Compound; Space group; Case; experimental value; Theory; Remark; Mean atomic volume [Å³ per atom]
PbZnP2; I-42d, no. 122; (001) plane strained biaxially by +2%; -; PET-OMat-S+D3(BJ) (machine-learned potential); -; 24
anti-CdI2-type Ta2C; -; -; volume = 13.77 Å³/atom (293 K, diffraction); BEEF-vdW; -; 14
Hg4S3Se; I4/mmm, no. 139; -; -; AM05; -; 21
PdCu2Ir2; C2/m, no. 12; -; -; PET-MAD-S 1.6 (machine-learned potential); -; 13
ZnCdMgO3; P3m1, no. 156; -; -; PBEsol+U; -; 13
La2AsTe; P4/mmm, no. 123; -; -; DFT (r2SCAN); -; 32
La2KCsO4; P-6m2, no. 187; -; -; MS-PBEl; -; 20
Ag3SO4F; P-43m; -3% uniaxial strain along [110]; -; TM; -; 14
Au2CuTa4; Cmmm, no. 65; -; -; DFT (r2SCAN); -; 17
C54 TiGe2; Fddd, no. 70; -1% strain applied along the [001] axis; unstrained TiGe2 (Fddd): volume = 15.97 Å³/atom (diffraction); SCAN; -; 16
alpha-Bi2Te3; -; +3% strain applied along the [11-20] axis; unstrained Bi2Te3 (R-3m): volume = 33.87 Å³/atom (diffraction); DFT (LDA); -; 33
B2PAs; I-42d; -1.5% uniaxial strain along [110]; -; PBEsol+D3; -; 12
Cd2Si2PSbAs2; C2, no. 5; -; -; SevenNet-l3i5 (machine-learned potential); -; 25
Sb2Se2Te; R3m, no. 160; -1.2% strain applied along the [1-100] axis; unstrained Sb2Se2Te (R3m): volume = 28.79 Å³/atom (diffraction); r2SCAN+D3(BJ); -; 29
wurtzite CdS; -; -; volume = 25.12 Å³/atom (diffraction); WC; -; 25
AlLa2Mg; P4/mmm, no. 123; -; -; DFT (r2SCAN); -; 30
PtRh2ScB; P4/mmm, no. 123; -; -; DFT (r2SCAN); -; 14
PtPN; P213, no. 198; -; -; DFT (r2SCAN); -; 12
CaRb2Cl2I2; I4/mmm, no. 139; under 1.5 GPa; -; DFT (r2SCAN); -; 36
AuPdTi6; Pm-3, no. 200; -; -; EAM (force field); -; 18
K3Cl2Br; P-3m1, no. 164; -; -; DFT (PBEsol); -; 32
CoIr2Zr; C2/m, no. 12; -; -; hybrid DFT (HSE06); -; 14
OsBa2O6; P-3m1, no. 164; -; -; optB86b-vdW; -; 14
IrLaSr; P3m1, no. 156; -; -; TPSS; -; 36
herzenbergite (SnS); -; -2.25% strain applied along the [010] axis; unstrained SnS (Pnma): volume = 24.19 Å³/atom (diffraction); hybrid DFT (HSE06); -; 25
Hg2SeTe; R3m, no. 160; (11-20) plane strained biaxially by +4.5%; -; PET-OMat-S (machine-learned potential); -; 36
Pt2FeCo; I-4m2, no. 119; -; -; DFT (r2SCAN); not the ground state; 14
Mg2LaS3; P-3m1; -; -; PET-OMat-S (machine-learned potential); -; 20
ScRbGeBr2Cl4; C2, no. 5; -; -; vdW-DF-cx; -; 32
PbSn2Si5; P-42m, no. 111; -0.75% strain applied along the [001] axis; -; GFN1-xTB (tight binding); -; 27
LaTaO4; Cmc21; -; volume = 13.72 Å³/atom (diffraction); DFT (PBEsol); -; 13
BeB2C2; Pnnm, no. 58; -; -; DFT (PBEsol); -; 7